Calculated properties

At the r2SCAN level, NaBeNi4Al6O18 (P21/m) shows a volume per atom of 9 Å^3/atom.
At the r2SCAN+U level, spinel CoO2 shows a volume per atom of 10 Å^3/atom. Measurements on CoO2 (Cm) find a volume of 10.12 Å³/atom (diffraction).
At the r2SCAN+rVV10 level, HgBeO2 (P1) shows a volume per atom of 12 Å^3/atom.
According to r2SCAN+rVV10, Ti2OSe2 (P4/mmm) has a volume per atom of 22 Å^3/atom.
According to r2SCAN, TaMo2N5 (Pca21) has a volume per atom of 11 Å^3/atom.
At the r2SCAN level, Cs3Sb3O8 (C2) (no spin) shows a volume per atom of 21 Å^3/atom.
According to r2SCAN+rVV10, Ni5SbTe7 (C2/m) (spin-paired calculation) has a volume per atom of 21 Å^3/atom.
At the r2SCAN+rVV10 level, TiSiOF6 (P21) shows a volume per atom of 12 Å^3/atom.
According to r2SCAN, KTcO(AsO4) (P-1) has a volume per atom of 13 Å^3/atom.
At the r2SCAN level, Mg2Pd6Pt (P42/mnm) shows a volume per atom of 15 Å^3/atom.
According to r2SCAN, ordered Zr0.5Ti0.5Zn2 (F-43m) has a volume per atom of 16 Å^3/atom.
At the r2SCAN+rVV10 level, Cr2InAs3 (R3m) shows a volume per atom of 20 Å^3/atom.